Simulation summary

Ba2LaSbO6 [C2/m] / SG4 / average high-frequency dielectric constant: 4.348 / polarization-averaged long-wavelength refractive index: 2.085
Fe4 S4 Ti1 [I4/m] / DFT (LDA) (remark: doubtful: it includes the strain energy of another functional's geometry) / heat of formation: -0.55 eV/atom
CdZn3Se3Te [Cm], -3% uniaxial strain along [001] / DFT-r2SCAN (remark: without LO-TO splitting) / highest optical phonon frequency at Γ: 203 cm⁻¹
Sr4SnPbO8 [C2/m] / DFT-PBEsol (remark: without LO-TO splitting) / highest optical phonon frequency at Γ: 676 cm⁻¹
Fe1 Sb1 V1 [P63/mmc], +3% uniaxial strain along [1-100] / DFT-HSE06 / calculated bandgap energy: 0.00 eV
barium trisulfide (BaS3) [Aea2] / DFT-HSE06 / calculated bandgap energy: 2.19 eV; vs measured: BaS3 (P-421m): band gap = 2.51 eV (nanostructure, diffuse reflectance)
H2 N1 Na1 [P-421m] / r2SCAN+D3(BJ) / average volume per atom: 9.3 Å3/atom; vs measured: H2 N1 Na1 (Fddd): volume = 11.79 Å³/atom (diffraction)
VMg3Se4 [P-43m] / vdW-DF-cx / heat of formation: -0.80 eV/atom